DFT results

formula  space group  functional  remark  result  measured
LaCuOTe  P4/nmm  HSE06  -  computed least direct gap 2.21 eV  band gap = 2.31 eV (298 K, bulk sample)
CuHg₂Be₂GaTe₆  P2₁  HSE06  -  computed least direct gap 1.43 eV  -
ZnAl₂SiN₄  Pmn2₁  HSE06  -  computed least direct gap 5.39 eV  -
Cs₂LiCuTe₂  P-4m2  HSE06+D3  -  computed least direct gap 2.00 eV; computed band gap with spin-orbit coupling 1.66 eV; density 5.40 g/cm³; energy above competing phases 26 meV/atom  -
NdErB2N4  R32  r²SCAN  4f levels left out  computed least direct gap 2.79 eV  -
BaMg₃Al₂Ge₂O₁₀F₂  C2  HSE06  -  computed least direct gap 6.15 eV; density 3.91 g/cm³  -
Si₉N₁₁  P6/m  HSE06  -  computed least direct gap 4.13 eV  -
La₈PdTa₆TeO₃₂  P1  r2SCANh  -  computed least direct gap 2.32 eV; density 7.50 g/cm³  -
CsAu  Pm-3m  r2SCAN+rVV10  -  computed least direct gap 1.67 eV  -
Pb₄SiS₅  P1  r²SCAN  -  computed least direct gap 1.26 eV  -
Cs3Li2GeAsP2  Cmcm  HSE06  -  computed least direct gap 1.63 eV; computed band gap with spin-orbit coupling 1.58 eV  -
Li₂PbO₂  C2/c  HSE06  -  computed least direct gap 3.21 eV; computed band gap with spin-orbit coupling 3.04 eV  -
sellaite (MgF₂)  -  HSE06  -  computed least direct gap 9.54 eV  band gap = 12.2 eV
RbMgBi  P4/nmm  HSE06  -  computed least direct gap 1.01 eV  -
K₂AgTaTe₂Se₂  Fdd2  HSE06  -  computed least direct gap 2.26 eV  -
Y2ZnTe4  Pnma  HSE06  -  computed least direct gap 1.67 eV; computed band gap with spin-orbit coupling 1.35 eV  -
RaSnO₃  Pm-3m  HSE06  -  computed least direct gap 2.35 eV; computed band gap with spin-orbit coupling 2.13 eV  -
Cu2BeSiTe4  I-4  HSE06  -  computed least direct gap 1.69 eV  -
ordered KTa₀.₅Nb₀.₅Te₂  P-6m2  HSE06  -  computed least direct gap 0.91 eV; computed band gap with spin-orbit coupling 0.63 eV  -
ordered InTe₀.₅S₀.₅  R3m  HSE06  -  computed least direct gap 0.91 eV; computed band gap with spin-orbit coupling 0.76 eV  -
NiMnF₈  C2/m  HSE06  -  computed least direct gap 1.04 eV  -
K₃AlTe₃  P2₁/c  HSE06  -  computed least direct gap 3.30 eV; computed band gap with spin-orbit coupling 3.08 eV  -
orthorhombic YF₃  Pnma  HSE06  -  computed least direct gap 10.26 eV  -
CaNd2Al2O7  I4/mmm  HSE06  4f levels left out  computed least direct gap 5.15 eV; computed band gap with spin-orbit coupling 4.59 eV  -
SiC  Pa-3  HSE06  -  computed least direct gap 2.19 eV  SiC (cubic, F-43m): smallest direct gap = 6.0 eV (300 K)
Al₃RuO₆  R-3c  HSE06  -  computed least direct gap 2.39 eV; computed band gap with spin-orbit coupling 2.35 eV  -
ZnGaGeN₃  Cc  HSE06  -  computed least direct gap 3.22 eV; computed band gap with spin-orbit coupling 3.22 eV; density 6.07 g/cm³; energy above competing phases 11 meV/atom  ZnGaGeN3 (alloy, P63mc): band gap = 3.03 eV (diffuse reflectance)
InPaO₃  R3m  r2SCAN+rVV10  -  computed least direct gap 2.11 eV  -
Mg₂HfSe₄  P4₁22  r2SCAN+rVV10  -  computed least direct gap 1.59 eV  -
Rb₃Mg₃CH₃Cl₈  Pmm2  HSE06  -  computed least direct gap 4.90 eV; computed band gap with spin-orbit coupling 4.63 eV  -
half-Heusler YPdSb  -  HSE06  -  computed least direct gap 1.33 eV; computed band gap with spin-orbit coupling 0.33 eV  -
ordered AlGe₀.₅Si₀.₅SbO₆  Cmm2  HSE06  -  computed least direct gap 4.27 eV; computed band gap with spin-orbit coupling 4.28 eV  -